cesium iodate (CsIO3) in R3m, in the unit cell of RbIO3 by PET-OMAD-S (machine-learned potential) (remark: without LO-TO splitting) → highest-frequency Γ mode without LO–TO splitting 661 cm-1
alumina (Al2O3) in R-3 by r²SCAN (remark: without LO-TO splitting) → highest-frequency Γ mode without LO–TO splitting 755 cm-1; vs lab value: Al2O3 (corundum, R-3c): highest zone-centre phonon 751 cm⁻¹ (ceramic, Raman backscattering)
InGeSb2 in R-3m, in the unit cell of InSnSb2 by r²SCAN (remark: without LO-TO splitting) → highest-frequency Γ mode without LO–TO splitting 117 cm-1
InAl4N2As3 in R3m, on the lattice of InAl4N2P3 by PET-OMat-S (machine-learned potential) (remark: without LO-TO splitting) → highest-frequency Γ mode without LO–TO splitting 730 cm-1
L12 FePt3 in Pm-3m, uniaxial strain ∥ [110]: +3% by HSE06 (remark: not the ground state; without LO-TO splitting) → highest-frequency Γ mode without LO–TO splitting 190 cm-1
NaCl-type indium monoselenide by rev-vdW-DF2 (remark: without LO-TO splitting) → highest-frequency Γ mode without LO–TO splitting 96 cm-1; vs lab value: InSe (γ (3R), R3m): highest zone-centre phonon 225 cm⁻¹ (single crystal, A1 nonpolar mode, Raman scattering)
In2GaAlP3Sb in Cm, -1% biaxial strain in the (001) plane by HSE06 (remark: without LO-TO splitting) → highest-frequency Γ mode without LO–TO splitting 394 cm-1
Tl2Ga2S3Te in P3m1 by MACE-MPA-0+D3(BJ) (machine-learned potential) (remark: without LO-TO splitting) → highest-frequency Γ mode without LO–TO splitting 274 cm-1
ScZn2Al3 in P6/mmm by HSE06 (remark: without LO-TO splitting) → highest-frequency Γ mode without LO–TO splitting 429 cm-1
Au2Ga2Se3Te in C2 by PET-MAD-S 1.6+D3(BJ) (machine-learned potential) (remark: without LO-TO splitting) → highest-frequency Γ mode without LO–TO splitting 243 cm-1
iron monoaluminide (FeAl) in Imma by PBEsol (remark: without LO-TO splitting) → highest-frequency Γ mode without LO–TO splitting 385 cm-1
C49 zirconium disilicide, P = 12 GPa by r²SCAN (remark: without LO-TO splitting) → highest-frequency Γ mode without LO–TO splitting 496 cm-1
CrMo2Os6Si3 in Immm, in the unit cell of CrMo2Fe6Si3 by SevenNet-0 (machine-learned potential) (remark: doubtful: it relaxed to a cell whose proportions differ from the given one's by over 8%; without LO-TO splitting) → highest-frequency Γ mode without LO–TO splitting 417 cm-1
Cu2ZrP2 in P-3m1, in the unit cell of Cu2ZrAs2 by HSE06 (remark: without LO-TO splitting) → highest-frequency Γ mode without LO–TO splitting 291 cm-1
TiNb2Mo3 in Cmm2, +1.2% biaxial strain parallel to (100) by PBEsol (remark: without LO-TO splitting) → highest-frequency Γ mode without LO–TO splitting 245 cm-1
CsFeF6 in R-3m by PBEsol (remark: without LO-TO splitting) → highest-frequency Γ mode without LO–TO splitting 667 cm-1
Sc2PBi in P63/mmc, P = 0.5 GPa by HSE06 (remark: without LO-TO splitting) → highest-frequency Γ mode without LO–TO splitting 295 cm-1
NiSi2P3 in Imm2, uniaxial strain ∥ [100]: +3% by r²SCAN (remark: without LO-TO splitting) → highest-frequency Γ mode without LO–TO splitting 509 cm-1
TlScTe2 in R3m by HSE06 (remark: without LO-TO splitting) → highest-frequency Γ mode without LO–TO splitting 242 cm-1
Ir2PtNiAl2 in P4mm by HSEsol (remark: without LO-TO splitting) → highest-frequency Γ mode without LO–TO splitting 416 cm-1
Na2Ga2OSe3 in C2, uniaxial strain ∥ [010]: +0.5% by r²SCAN (remark: without LO-TO splitting) → highest-frequency Γ mode without LO–TO splitting 624 cm-1
VCrB2 in Amm2, at 10 GPa by HSE06 (remark: without LO-TO splitting) → highest-frequency Γ mode without LO–TO splitting 836 cm-1
InGeO3 in P-31m by PET-MAD-S 1.6+D3(BJ) (machine-learned potential) (remark: without LO-TO splitting) → highest-frequency Γ mode without LO–TO splitting 759 cm-1
La4Mg3Ga in R-3m, P = 2 GPa by r²SCAN (remark: without LO-TO splitting) → highest-frequency Γ mode without LO–TO splitting 218 cm-1